Computed values

HSE gives Pt9Cd2In (P-3m1) a volume of 16 Å3/atom.
SevenNet-0 (machine-learned potential) gives tetragonal PtGaSi (P4/nmm) (remark: doubtful: it relaxed to a cell whose proportions differ from the given one's by over 8%) a volume of 17 Å3/atom.
HSE gives tetragonal ordered FeRh3Al0.5Ga1.5 (I4mm) a volume of 13 Å3/atom.
SG4 gives hexagonal Mg3Ir2RhGa3 (P-62m) a volume of 15 Å3/atom.
OFR2 predicts that γ-molybdenum monocarbide (P-6m2) has a volume of 10 Å3/atom.
HSE12s predicts that monoclinic Ca2La4CoNi3 (Cm) (biaxially strained by +2% in the (001) plane) has a volume of 27 Å3/atom.
PET-OMat-S (machine-learned potential) gives tetragonal ordered BaMg0.25Zn0.75Ge (I-42m) a volume of 28 Å3/atom.
HSE gives orthorhombic Ga2InNAs2 (Imm2) a volume of 20 Å3/atom.
DFT-LDA predicts that monoclinic YScO4 (Cm) (biaxially strained by +2% in the (010) plane) has a volume of 11 Å3/atom.
HSE predicts that orthorhombic TiIrSi2 (Pmc2_1) has a volume of 14 Å3/atom.
MACE-MPA-0 (machine-learned potential) predicts that orthorhombic Mn2OsSi (Pmmm) (biaxially strained by +1.2% in the (100) plane) has a volume of 12 Å3/atom.
HSE predicts that Cs4BaSr3Bi4 (I-42m) (+0.8% biaxial strain in the (001) plane) has a volume of 52 Å3/atom.
PET-OMat-S (machine-learned potential) gives wolframite InTaO4 (P2/c) (+0.5% biaxial strain in the (001) plane) a volume of 13 Å3/atom. As measured, unstrained InTaO4 (P2/c) has a volume of 11.98 Å³/atom (diffraction).
GGA-PBEsol gives trigonal LiRhS2 (P-3m1) a volume of 15 Å3/atom.
BLYP predicts that cubic RuPdP (F-43m) has a volume of 16 Å3/atom.
HSE gives monoclinic Ba2LiAgP2 (C2/m) a volume of 26 Å3/atom.